1. Se₂TeZn₃ in Cc, P-for-Se substitution: the study of a defect (r²SCAN+rVV10, against HSE06's band edges) energy of formation of the defect with the Fermi energy at the gap centre, in the growth limit that favours it 0.10 eV, defect formation energy at mid-gap on the lowest-energy site under the most favorable growth conditions 0.10 eV
2. AsBrCdHg in Pmma: vdW-DF3-opt2 density ρ 6.24 g/cm3, formation energy ΔEcp relative to the most competing phases 39 meV/atom
3. Au₅LiZn₂ in Pbam, neutral Zn vacancy: r²SCAN vacancy-induced Δμ_tot 0.00 μ_B
4. NdPtSb in P6₃mc: r²SCAN E_form -1.3 eV/atom
5. In₃₆Se₁₇TcTe₁₈ in P3m1: r²SCAN+rVV10 atomic volume 32 Å³/atom
6. Al₃CuSc₆ in P2₁/m: r²SCAN atomic volume 20 Å³/atom
7. ZnRh2O4 in Fd-3m: r²SCAN+rVV10 modulus of rigidity (G) 61 GPa, elastic modulus 167 GPa
8. As₄SiSnZn₂ in I-4, Bi-for-Sn substitution: the study of a defect in HSE06 (with r²SCAN's lattice and size correction) EC − ED (HSE06) 0.65 eV, acceptor transition level of the defect above the valence band maximum (HSE06) 1.20 eV, distance of the deepest charge transition level from the closer band edge, calculated with HSE06 0.65 eV
9. ScSeS in C2/m: HSE computed smallest direct band-gap energy Eg,dir 1.86 eV, computed fundamental gap including spin–orbit effects 1.77 eV
10. cadmium titanium oxide in Pna2₁: HSE computed energy gap 3.9 eV [measured: CdTiO3 (phase not stated): band gap = 2.8 eV]
11. As₄MgSn₂Zn in I-4: evGW0 computed energy gap 1.1 eV
12. PbAu2F8 in I422: r²SCAN density ρ 6.76 g/cm3, formation energy ΔEcp relative to the most competing phases -64 meV/atom, cohesive energy (E_coh) 3.14 eV/atom
13. orthorhombic SrPbO3 in Pnma: HSE computed energy gap 1.4 eV [measured: band gap = 1.76 eV (optical)]
14. Cu₂PdTi₂ in Immm: r²SCAN density ρ 7.74 g/cm3, formation energy ΔEcp relative to the most competing phases 76 meV/atom, cohesive energy (E_coh) 4.51 eV/atom, total density of states (TDOS) at EF 0.63 per eV per atom
15. CsCl-type LiPd in Pm-3m, (110) surface: GGA-PBEsol workfunction 4.0 eV
16. CdMg₃Te₄ in P-43m: HSE computed smallest direct band-gap energy Eg,dir 2.76 eV, computed fundamental gap including spin–orbit effects 2.47 eV [measured: CdMg3Te4 (alloy, F-43m): band gap = 2.8 eV (film)]
17. Al4CON2 in I-42m: GW (G0W0 from r²SCAN) computed energy gap 3.7 eV
18. Gd₂O₄Sr in Pnma: r²SCAN bulk modulus 107 GPa
19. Ba₅Ir₄O₁₈Sr in C2: r²SCAN atomic volume 14 Å³/atom
20. Sr6P3N in R-3: DD-r²SCANH with spin-orbit coupling computed energy gap 2.0 eV
21. Co₂In₈Mn in Cmmm: r²SCAN maximum magnetic moment on an individual atom 3.61 μ_B, volume magnetization μ0M 0.00 T, spin polarization ratio at the Fermi energy (absolute value) 0.00 %, energy of the lowest non-ferromagnetic order relative to the ferromagnetic state -9 meV per magnetic atom
22. CO₂Sc₃ in C2/m, (10-1) slab: r²SCAN surface energy per unit area 1.4 J m⁻²
23. Cd₂Te₃Zn in Cc: r²SCAN+rVV10 hydrogenic donor binding energy 12.2 meV, effective donor Bohr radius aD 56.0 Å, ε_static (point-charge screening) 10.5
24. Ag₃AsSe₄ in Pmn2₁: HSE06 with spin-orbit coupling where it matters, averaged at 300 K, over all directions direction-averaged hole mass from HSE06 1.20 m_e